[DFT-PBEsol] monoclinic Ag2Ta2Se5S (No. 8), -2% uniaxial strain along [010]: average DOS within approximately ±0.2 eV of the Fermi level = 0.113 states/eV per atom, strain energy = 2.729 meV atom⁻¹, uniaxial stress (tension positive) = -1.894 GPa
[DFT-HSE06] monoclinic Y2Sn3Si2 (No. 12): average DOS within approximately ±0.2 eV of the Fermi level = 0.403 states/eV per atom, Voigt–Reuss–Hill shear modulus = 22.16 GPa, Hill-averaged Young's modulus = 59.32 GPa, ν_VRH = 0.338, longitudinal sound velocity vl (polycrystalline) = 3.893 km/s, speed of sound (shear waves, polycrystal) = 1.924 km/s
[optB86b-vdW] CdSnSTe (I-4m2): average DOS within approximately ±0.2 eV of the Fermi level = 0.210 states/eV per atom
[DFT-PBEsol] orthorhombic CoCuAl2 (No. 44): average DOS within approximately ±0.2 eV of the Fermi level = 0.447 states/eV per atom, mean magnitude of the group velocity on the Fermi surface = 4.357 10⁵ m/s
[DFT-PBEsol] rutile WO2 (No. 136), at 1.5 GPa: average DOS within approximately ±0.2 eV of the Fermi level = 0.287 states/eV per atom
[BLYP] trigonal RuCu2 (No. 164): average DOS within approximately ±0.2 eV of the Fermi level = 0.918 states/eV per atom, mean magnitude of the group velocity on the Fermi surface = 4.111 10⁵ m/s
[optB88-vdW] hexagonal Mg3Y3AgCuZn (No. 174): average DOS within approximately ±0.2 eV of the Fermi level = 0.927 states/eV per atom
[LAK] tetragonal Pt4NiCu5 (No. 123), +2% biaxial strain in the (001) plane, other dimensions held (remark: doubtful): average DOS within approximately ±0.2 eV of the Fermi level = 0.807 states/eV per atom, DOS spin polarization near EF = -33.78 %, maximum local spin moment = 0.747 Bohr magnetons
[DFT-PBEsol] Cr2Fe5Pd3 (P2/m) (remark: doubtful): average DOS within approximately ±0.2 eV of the Fermi level = 0.992 states/eV per atom, DOS spin polarization near EF = -20.23 %, maximum local spin moment = 2.857 Bohr magnetons
[DFT (LDA)] monoclinic NaNiO2, +1.5% biaxial strain in the (001) plane: average DOS within approximately ±0.2 eV of the Fermi level = 0.356 states/eV per atom, mean magnitude of the group velocity on the Fermi surface = 1.425 10⁵ m/s, DOS spin polarization near EF = 91.59 %, maximum local spin moment = 0.686 Bohr magnetons, strain energy = 4.042 meV atom⁻¹, average in-plane stress (tensile positive) = 4.618 GPa; vs measured: unstrained NaNiO2 (monoclinic Jahn-Teller distorted layered structure, C2/m): ordered moment = 1 μB (powder, for Ni, neutron diffraction)
[DFT-r2SCAN] monoclinic TlGeTe3 (No. 11): average DOS within approximately ±0.2 eV of the Fermi level = 0.370 states/eV per atom
[DFT-r2SCAN] HfWCSi (R3m): average DOS within approximately ±0.2 eV of the Fermi level = 0.250 states/eV per atom, mean magnitude of the group velocity on the Fermi surface = 3.685 10⁵ m/s
[DFT-PBEsol] V4InAlC2 (P-6m2): average DOS within approximately ±0.2 eV of the Fermi level = 0.595 states/eV per atom
[DFT (LDA)] TiSnPtSe6 (P3m1), +2% uniaxial strain along [1-100]: average DOS within approximately ±0.2 eV of the Fermi level = 0.243 states/eV per atom, strain energy = 2.870 meV atom⁻¹, uniaxial stress (tension positive) = 2.045 GPa
[SCAN+rVV10] tetragonal NbPt2Al5 (No. 139): average DOS within approximately ±0.2 eV of the Fermi level = 0.384 states/eV per atom
[DFT-r2SCAN] orthorhombic Mo3CAs (No. 63), +1% biaxial strain in the (001) plane: average DOS within approximately ±0.2 eV of the Fermi level = 0.737 states/eV per atom, strain energy = 2.711 meV atom⁻¹, average in-plane stress (tensile positive) = 3.071 GPa
[vdW-DF2] orthorhombic KNp2Te6 (No. 71), +2% biaxial strain in the (001) plane: average DOS within approximately ±0.2 eV of the Fermi level = 1.118 states/eV per atom, DOS spin polarization near EF = 84.81 %
[r2SCAN+rVV10] monoclinic Rh6Pt (No. 12), +1.6% uniaxial strain along [010]: average DOS within approximately ±0.2 eV of the Fermi level = 1.337 states/eV per atom, strain energy = 3.429 meV atom⁻¹, uniaxial stress (tension positive) = 4.932 GPa
[DFT-PBEsol] hexagonal ScSi2 (No. 191): average DOS within approximately ±0.2 eV of the Fermi level = 0.577 states/eV per atom, mean magnitude of the group velocity on the Fermi surface = 6.387 10⁵ m/s, relative energy vs. the Cmcm polymorph = 161.8 meV atom⁻¹
[DFT-r2SCAN] rhombohedral AuAlSe2 (No. 160): average DOS within approximately ±0.2 eV of the Fermi level = 0.137 states/eV per atom
[BEEF-vdW] UAl2 (Fd-3m): average DOS within approximately ±0.2 eV of the Fermi level = 1.777 states/eV per atom, DOS spin polarization near EF = 59.60 %, maximum local spin moment = 2.526 Bohr magnetons
[WC] tetragonal Ti2MoPt (No. 123): average DOS within approximately ±0.2 eV of the Fermi level = 0.709 states/eV per atom, mean magnitude of the group velocity on the Fermi surface = 3.300 10⁵ m/s
[DFT-r2SCAN] rhombohedral Mo2InC (No. 160): average DOS within approximately ±0.2 eV of the Fermi level = 0.549 states/eV per atom, mean magnitude of the group velocity on the Fermi surface = 4.637 10⁵ m/s
[r2SCAN+rVV10] W2NbSe4Te2 (P3m1): average DOS within approximately ±0.2 eV of the Fermi level = 0.503 states/eV per atom